Benchmark for C20H8NiS12 (P-1)

### Volume
| source | value | notes |
|---|---|---|
| r2SCAN+rVV10 | 13.89 Å³/atom | calculated |
| expt. | 14.08 Å³/atom | diffraction |